Computed values

When InSc3YN5 (Imm2) (10 GPa) is calculated with MACE-MPA-0 (machine-learned potential), the cell volume per atom is 12 A^3/atom.

When zincblende mercury selenide is calculated with MACE-MPA-0 (machine-learned potential), the cell volume per atom is 31 A^3/atom. As measured, HgSe (F-43m) has a volume of 28.15 Å³/atom (diffraction).